| crystal | symmetry | system | functional | remark | highest phonon wavenumber at q = 0 (without LO–TO splitting) [cm-1] | expt. |
|---|---|---|---|---|---|---|
| C18H8N4O2 | C2/m | at 1 GPa | HSE06+D3(BJ) | without LO-TO splitting | 3224 | - |
| Ga3Al2P2Sb3 | I-4m2 | - | DFT-r2SCAN | without LO-TO splitting | 394 | - |
| Ga2SeS | R3m | +2% biaxial strain in the (0001) plane, other dimensions held | rev-vdW-DF2 | without LO-TO splitting | 314 | unstrained GaSe0.5S0.5 (alloy, layered hexagonal, P63/mmc): highest zone-centre phonon 340 cm⁻¹ (Raman spectroscopy) |
| Sc3Ir2Hg3 | P-62m | - | DFT-HSE06 | without LO-TO splitting | 276 | - |
| Pb2GeCl6 | R-3m | - | rVV10 | without LO-TO splitting | 207 | - |
| Ag4SbBi | F-43m | - | DFT-PBEsol | without LO-TO splitting | 222 | - |
| CdTiSO6 | P-31c | - | PET-MAD-S 1.6 (machine-learned potential) | without LO-TO splitting | 854 | - |
| C16H10O4S10 | P-1 | - | PET-MAD-S 1.6+D3(BJ) (machine-learned potential) | without LO-TO splitting | 3176 | - |
| V4PbC2As | P-6m2 | - | DFT-PBEsol | without LO-TO splitting | 669 | - |
| CsKOsO4 | I-4 | - | DFT-r2SCAN | without LO-TO splitting | 890 | - |
| Fe4TiSi3 | P4/mmm | - | MACE-MPA-0 (machine-learned potential) | without LO-TO splitting | 357 | - |
| Sr2CoVO6 | Fm-3m | - | PET-MAD-S 1.6 (machine-learned potential) | without LO-TO splitting | 764 | - |
| Cd2La3YO8 | Amm2 | - | MACE-MPA-0 (machine-learned potential) | without LO-TO splitting | 680 | - |
| Mg2PbHg9S6Te6 | Cm | - | PET-OMAD-S (machine-learned potential) | without LO-TO splitting | 332 | - |
| Hf3Ta2SbN6 | P3m1 | - | MACE-MPA-0 (machine-learned potential) | without LO-TO splitting | 649 | - |
| Co3Ni | R-3m | - | MACE-MPA-0 (machine-learned potential) | without LO-TO splitting | 241 | - |
| Ti2RuNi2Si5 | P4/mmm | - | PET-OMat-S (machine-learned potential) | without LO-TO splitting | 407 | - |
| LaCoIr | Imma | at 5 GPa | MACE-MPA-0 (machine-learned potential) | without LO-TO splitting | 205 | - |
| Mg2Zn5O7 | Imm2 | Imm2 order with 29% unlike pairs | rigid-ion Morse (force field) | without LO-TO splitting | 685 | - |
| Ga3Ge2 | R-3m | - | MACE-MPA-0 (machine-learned potential) | doubtful: it relaxed to a cell whose proportions differ from the given one's by over 8%; without LO-TO splitting | 136 | - |
| alpha-niobium(IV) oxide | I4_1/a | +1.2% shear strain between [001] and [110] | DFT-PBEsol | without LO-TO splitting | 748 | - |
| CsPo | Fm-3m | - | DFT-PBEsol | without LO-TO splitting | 68 | - |
| CaSnBr4 | C2/m | - | rev-vdW-DF2 | without LO-TO splitting | 209 | - |
| Ag3In2Sn3 | R-3m | - | DFT-HSE06 | doubtful: it relaxed to a cell whose proportions differ from the given one's by over 8%; without LO-TO splitting | 178 | - |
| Fe4CoPd2Ni | I4/mmm | - | DFT-r2SCAN | without LO-TO splitting | 300 | - |
| MnGe2SeTe2 | Immm | - | PET-OMat-S (machine-learned potential) | not the ground state; without LO-TO splitting | 161 | - |
| UGa2 | P6/mmm | - | PET-OMat-S (machine-learned potential) | doubtful: the cell's symmetry or starting geometry may have kept it from a lower structure; without LO-TO splitting | 167 | - |
| ZrMnRhGe | F-43m | - | DFT-PBEsol | without LO-TO splitting | 230 | - |
| VMnFeGa | F-43m | - | rVV10 | without LO-TO splitting | 273 | - |
| C28H22O2S4 | P21/c | at 2 GPa | HSE06+D3(BJ) | without LO-TO splitting | 3284 | - |
| In5P2BiSb2 | R3m | - | SevenNet-0 (machine-learned potential) | without LO-TO splitting | 305 | - |
| TiNi2Ga | P4/mmm | on the lattice of TiNi2Al | PET-OMat-S (machine-learned potential) | without LO-TO splitting | 258 | - |